DFT results

r2SCAN predicts that AsHS2 (Pna21) has a bulk modulus of 9 GPa.
r2SCAN predicts that W7Mo (Im-3m) has a bulk modulus of 313 GPa.
r2SCAN predicts that cubic spinel Zn2GeO4 has a bulk modulus of 195 GPa. As measured, Zn2GeO4 (R-3) has a bulk modulus of 117.8 GPa (powder, 295 K, synchrotron X-ray diffraction in a diamond anvil cell).
r2SCAN predicts that LaHg2 (P6/mmm) has a bulk modulus of 57 GPa.